DFT results

Q: What does PBE give for ZnMgO2 (P3m1) ((0001) biaxial strain, ε∥ = +1.5%, ε⊥ = 0)?
A: The calculated smallest direct gap is 1.654 eV.
When ZnMgO2 (alloy, P63mc) is measured, the band gap is 4.5 eV (film).

Task: estimate the r2SCAN result for fluorite-type MgF2 (Fm-3m).
Answer: calculated smallest direct gap 8.028 eV
As measured, MgF2 (P42/mnm) has a band gap of 12.4 eV (reflectance).